{"compound": "orthorhombic Ca₃Se₂S", "space_group": "Immm", "method": "r2SCAN", "G [GPa]": 38, "E [GPa]": 93}
{"compound": "monoclinic TiTaSe₄", "space_group": "P2/m", "method": "r2SCAN+rVV10", "density [g/cc]": 6.81, "energy relative to the most stable decomposition products [meV atom⁻¹]": 3, "atomization energy per atom [eV atom⁻¹]": 5.13, "total DOS at the Fermi energy [per eV per atom]": 0.38}
{"compound": "orthorhombic Th₂Co₂Tl", "space_group": "Cmmm", "method": "r2SCAN+rVV10", "density [g/cc]": 12.26, "energy relative to the most stable decomposition products [meV atom⁻¹]": -12, "atomization energy per atom [eV atom⁻¹]": 5.21, "total DOS at the Fermi energy [per eV per atom]": 0.66}
{"compound": "orthorhombic Ca₂TmCu₆Ge₆(101)", "space_group": "Fmmm", "method": "r2SCAN", "work function φ [eV]": 4.32}
{"compound": "trigonal NiAgSn₂", "space_group": "P3̄m1", "method": "r2SCAN+rVV10", "compression modulus [GPa]": 95}
{"compound": "rhombohedral Ba₂Pd₅Au₁₂", "space_group": "R3̄m", "system": "Fᵢ center", "method": "r2SCAN", "Eb of one added F atom [eV]": 3.17, "partial atomic volume of a single added F atom [Å^3]": 7.6, "change in total magnetization of the cell upon insertion of one F atom [μ_B]": 0.00}
{"compound": "cubic TiMo", "space_group": "Pm3̄m", "method": "r2SCAN", "atomic volume [Å3/atom]": 15.7}
{"compound": "hexagonal Pr₇Ni₃", "space_group": "P6₃mc", "method": "BEEF-vdW", "remark": "4f moments left out", "magnetic moment per atom [μB per atom]": 0.00}
{"compound": "tetragonal ZrRh₂Cu", "space_group": "P4/mmm", "method": "r2SCAN+rVV10", "atomic volume [Å3/atom]": 14.6}
{"compound": "LiInSe2", "space_group": "Pna21", "experimental value": "density 4.47 g/cm³ (orthorhombic)", "method": "r2SCAN+rVV10", "density [g/cc]": 4.48, "energy relative to the most stable decomposition products [meV atom⁻¹]": -54, "atomization energy per atom [eV atom⁻¹]": 3.44}
{"compound": "K2MgCl4", "space_group": "I4/mmm", "method": "evGW0", "calculated E_gap [eV]": 8.67}
{"compound": "triclinic In₂₄RuAs₇Se₂₄", "space_group": "P1", "method": "r2SCAN+rVV10", "atomic volume [Å3/atom]": 28.3}
{"compound": "orthorhombic zirconium(IV) nitride", "system": "As_Zr center", "method": "r2SCAN, against HSE06's band edges", "position of the defect's donor level below E_CBM [eV]": 0.95, "acceptor level above the VBM [eV]": 1.08, "trap depth of the deepest defect level, relative to the nearest band edge [eV]": 0.95}
{"compound": "orthorhombic LaAg(CO₃)₂", "space_group": "Pmc2₁", "method": "PBEsol ΔSCF, scaled to measurement", "remark": "in a strongly distorted host", "estimated lowest 4f→5d absorption energy of Ce³⁺ [eV]": 3.70}
{"compound": "CuBe2GaS4", "space_group": "I-42m", "method": "r2SCAN+rVV10", "magnetic moment per atom [μB per atom]": 0.00}
{"compound": "paraelectric lithium niobate", "method": "r2SCAN+rVV10, averaged at 300 K", "direction-averaged hole mass [m0]": 2.61}
{"compound": "Cu8Al15SiO32", "space_group": "C2/m", "method": "r2SCAN+U", "remark": "the magnetic order is undecided", "magnetic moment per atom [μB per atom]": 0.12}
{"compound": "cubic barium stannate(110)", "space_group": "Pm3̄m", "method": "r2SCAN", "surface energy σ [J/m2]": 1.44}
{"compound": "AgSn7Ge16O48", "space_group": "C2", "system": "(001) surface", "method": "r2SCAN", "surface energy σ [J/m2]": 0.76}
{"compound": "gamma-nickel orthosilicate(100)", "method": "RPBE", "DFT-RPBE OOH adsorption energy [eV]": 3.407}
{"compound": "monoclinic HgNO₃ (mercurous nitrate)", "space_group": "P2₁", "system": "(103̄) facet", "method": "r2SCAN", "surface energy σ [J/m2]": 0.12}
{"compound": "monoclinic LuYO₂(O₂)", "space_group": "Cm", "method": "r2SCAN", "calculated direct band gap [eV]": 4.37}
{"compound": "CaAl2O4", "space_group": "P21/m", "method": "an optimally tuned hybrid", "calculated E_gap [eV]": 8.42}
{"compound": "CuAu-ordered Ga₂AsP", "method": "r2SCAN+rVV10", "elongation of the equilibrium crystal habit": 1.008, "flatness of the equilibrium crystal shape": 1, "area fraction of the dominant facet family in the Wulff shape [%]": 65, "Wulff-averaged surface energy [J/m2]": 0.95, "formation energy ΔEf for a 5 nm crystallite [eV atom⁻¹]": -0.304, "sphericity of the Wulff shape": 0.92}